Calculated properties

compound & symmetry & observed & functional & remark & result \\
\hline
P63/mmc BN(0001) on C2/m In2Ge2O7(010) & - & - & r2SCAN+rVV10 & - & ideal work of separation (W$_{sep}$) 0.471 J/m²; minimum interfacial distance 2.66 Å; interfacial dipole -0.798 eV \\
tetragonal InGaAs$_{2}$(100) [zincblende (110)] with an orthorhombic InBr(010) overlayer & - & - & r2SCAN+rVV10 & - & ideal work of separation (W$_{sep}$) 0.407 J/m²; minimum interfacial distance 2.72 Å; interfacial dipole -0.522 eV \\
tetragonal Mo$_{5}$Si$_{3}$(110)/cubic GaSb(110) interface & - & - & r2SCAN+rVV10 with HSE06 band edges & this method failed a lab check: a barrier's change between two metals on one substrate & electron Schottky barrier 0.447 eV; hole Schottky barrier 0.167 eV \\
hexagonal VB$_{2}$(10$\bar{1}$1)/hexagonal CaTa$_{4}$O$_{11}$(10$\bar{1}$2) interface & - & - & r2SCAN+rVV10 with HSE06 band edges & this method failed a lab check: a barrier's change between two metals on one substrate & electron Schottky barrier 1.44 eV; hole Schottky barrier 3.52 eV \\
orthorhombic Bi$_{2}$TeO$_{5}$(100) with a cubic Si(100) overlayer & - & - & r2SCAN+rVV10 & - & ideal work of separation (W$_{sep}$) 1.72 J/m²; minimum interfacial distance 1.56 Å; interfacial dipole 0.0562 eV \\
V6Ga2N & P-3m1 & - & r²SCAN & - & calculated band gap 0.00 eV \\
ZnAs & Pbca & - & r²SCAN & - & D$_{calc}$ 6.00 g cm⁻³; energy relative to competing phases 23 meV/atom; cohesive energy (E$_{coh}$) 2.37 eV atom⁻¹ \\
orthorhombic Ta$_{3}$N$_{5}$(001) with a rhombohedral KDyS$_{2}$(0001) overlayer & - & - & r2SCAN+rVV10 & - & ideal work of separation (W$_{sep}$) 0.705 J/m²; minimum interfacial distance 2.64 Å; interfacial dipole -2.95 eV \\
Ir(001) on HfO2(−111) (baddeleyite structure) & - & - & r2SCAN+rVV10 & this method failed a lab check: a work of adhesion's change between two substrates & separation work 1.58 J/m²; interfacial work of adhesion (bounded above by 2γ of the metal) 1.58 J/m²; wetting angle 124 degrees \\
rocksalt CaO & Fm$\bar{3}$m & smallest direct gap 7.08 eV (assigned to Γ though others put the least direct gap at X, at an unstated temperature) & r²SCAN & - & calculated minimum vertical gap between the valence and conduction bands 4.58 eV \\
P4/mmm NbIr(100) on P-3m1 La2O3(0001), fit 3 & - & - & r2SCAN+rVV10 & this method failed a lab check: work of separation & ideal work of separation (W$_{sep}$) 1.69 J/m² \\
amorphous Al$_{0.9}$Sc$_{0.1}$O$_{0.91}$N$_{0.39}$/4H-SiC interface & - & - & r²SCAN & a learned potential made the glass & volumetric mass density of the gate dielectric 2.99 g cm⁻³; high-frequency dielectric constant of the insulator 3.32 \\
tetragonal Cu$_{2}$HgSiTe$_{4}$(001) with a fcc Ag(100) overlayer & - & - & r2SCAN+rVV10 & this method failed a lab check: work of separation & ideal work of separation (W$_{sep}$) 0.965 J/m² \\
tetragonal BaTiO$_{3}$(110) with a fcc Pt(110) overlayer, coincidence cell 2 & - & - & r2SCAN+rVV10 & this method failed a lab check: work of separation & ideal work of separation (W$_{sep}$) 1.57 J/m² \\
cubic RbH(100) with a cubic SrS(100) overlayer & - & - & r2SCAN+rVV10 & - & ideal work of separation (W$_{sep}$) 0.602 J/m²; minimum interfacial distance 2.83 Å; interfacial dipole 1.82 eV \\
TiO$_{2}$(101) (P4$_{2}$/mnm) with a grossite CaAl$_{4}$O$_{7}$(100) overlayer & - & - & r2SCAN+rVV10 with HSE06 band edges & - & band offset VBM(CaAl$_{4}$O$_{7}$) − VBM(TiO$_{2}$) -0.513 eV; band offset CBM(CaAl$_{4}$O$_{7}$) − CBM(TiO$_{2}$) 1.99 eV \\
Si0.03125Ge0.96875/Si0.8125Ge0.1875 on Si0.75Ge0.25(001) & - & - & HSE06 + SOC & - & band offset CBM(Si$_{0.8125}$Ge$_{0.1875}$) − CBM(Si$_{0.03125}$Ge$_{0.96875}$) -0.386 eV; band offset VBM(Si$_{0.03125}$Ge$_{0.96875}$) − VBM(Si$_{0.8125}$Ge$_{0.1875}$) 0.790 eV; calculated bandgap of Si$_{0.03125}$Ge$_{0.96875}$ 0.603 eV; calculated bandgap of Si$_{0.8125}$Ge$_{0.1875}$ 1.01 eV \\
monoclinic HfS$_{3}$(001) with an orthorhombic ScAlN$_{2}$(100) [wurtzite (11-20)] overlayer & - & - & r2SCAN+rVV10 & - & ideal work of separation (W$_{sep}$) 0.586 J/m²; minimum interfacial distance 2.77 Å; interfacial dipole -1.29 eV \\
β-Mo$_{2}$N(101)/orthorhombic BaSiO$_{3}$(001) interface & - & - & r2SCAN+rVV10 with HSE06 band edges & this method failed a lab check: a barrier's change between two metals on one substrate & electron Schottky barrier 1.75 eV; hole Schottky barrier 4.71 eV \\
cubic LuMg(100)/orthorhombic InGaN$_{2}$(010) [wurtzite (10-10)] interface & - & - & r2SCAN+rVV10 with HSE06 band edges & this method failed a lab check: a barrier's change between two metals on one substrate & electron Schottky barrier -0.401 eV; hole Schottky barrier 2.00 eV \\
orthorhombic RuGa$_{2}$(111) with a hexagonal NiAs(10$\bar{1}$0) overlayer & - & - & r2SCAN+rVV10 & - & minimum interfacial distance 2.37 Å; interfacial dipole 0.414 eV \\
tetragonal CdSnP$_{2}$(100) with an orthorhombic BaTiO$_{3}$(100) overlayer & - & - & r2SCAN+rVV10 & - & ideal work of separation (W$_{sep}$) 0.485 J/m²; minimum interfacial distance 1.66 Å; interfacial dipole -0.596 eV \\
InAs$_{1-x}$P$_{x}$ (x = 0.5625)/In$_{x}$Al$_{1-x}$As (x = 0.4375) grown on InP(001) & - & - & HSE06 + SOC & - & band offset CBM(In$_{0.4375}$Al$_{0.5625}$As) − CBM(InAs$_{0.4375}$P$_{0.5625}$) 0.521 eV; band offset VBM(InAs$_{0.4375}$P$_{0.5625}$) − VBM(In$_{0.4375}$Al$_{0.5625}$As) 0.110 eV; calculated bandgap of InAs$_{0.4375}$P$_{0.5625}$ 0.896 eV; calculated bandgap of In$_{0.4375}$Al$_{0.5625}$As 1.53 eV \\
P-4m2 InGaP2(100) [zincblende (110)] on I-42d CuInS2(101), fit 3 & - & - & r2SCAN+rVV10 with HSE06 band edges & - & band offset VBM(InGaP$_{2}$) − VBM(CuInS$_{2}$) 0.0661 eV; band offset CBM(InGaP$_{2}$) − CBM(CuInS$_{2}$) 0.658 eV \\